DFT results

monoclinic TiAsO₃ (space group C2)
functional: r²SCAN+U+rVV10
volume: 13 Å³/atom

tetragonal TaFe₅C (space group P4/mmm)
functional: r²SCAN
heat of formation: -0.1 eV/atom

tetragonal LiGa₂AsSe₂ (space group I4̄m2)
functional: HSE06
calculated minimum direct band gap: 1.80 eV

cubic Cs₆CaSn₈ (1 1 0) (space group Pa3̄)
functional: r²SCAN
surface energy: 0.2 J m⁻²

orthorhombic Ca₂In₂O₅ (space group Pnma)
functional: r²SCAN
heat of formation: -2.4 eV/atom

CuB2O4 (space group Pc)
functional: r²SCAN+U
volume: 8 Å³/atom
observed: CuB2O4 (I-42d): volume = 8.82 Å³/atom (diffraction)

tetragonal Co₃PdCu₄Be₂ (space group P4/mmm)
functional: r²SCAN
bulk elastic modulus: 175 GPa

tetragonal FePO₄ (space group I4₁/amd)
functional: r²SCAN+U
heat of formation: -2.1 eV/atom
observed: FePO4 (phase not stated): formation enthalpy = -1297 kJ/mol

tetragonal Mn₄SiO₁₀ (space group P4₂/mnm)
functional: r²SCAN+U
maximum atomic magnetic moment μ_max: 2.52 μ_B
saturation magnetization: 0.00 T
energy gain of the FM state over the most stable alternative spin configuration: -31 meV per magnetic atom

cubic Cs₂RbScF₆ (space group Fm3̄m)
functional: HSE06
calculated minimum direct band gap: 8.82 eV

K2Ag4CdF16 (space group P422)
functional: HSE06
net magnetic moment μ: 0.0 Bohr magnetons per atom

monoclinic LiAl(SeO₄)₂ (space group C2)
functional: r²SCAN
heat of formation: -1.4 eV/atom